Simulation summary

Within optB88-vdW, WIr₄Al₅ (space group P4/mmm) is found to have a theoretical band gap of 0.00 eV. Cd2HgZnTe3S (space group Pmm2) was studied in DFT-PBEsol (remark: doubtful: the gap is so narrow that the bands may be crossed or inverted), where its theoretical band gap equals 0.02 eV. LiTiPdAl (space group F-43m) was studied in DFT-HSE06, where its theoretical band gap equals 1.12 eV. Within r2SCAN0, GaS (space group R-3m) is found to have a theoretical band gap of 3.43 eV. When GaS (3-layer polytype, R-3m) is measured, the band gap is 2.55 eV (film, room-temperature photoluminescence).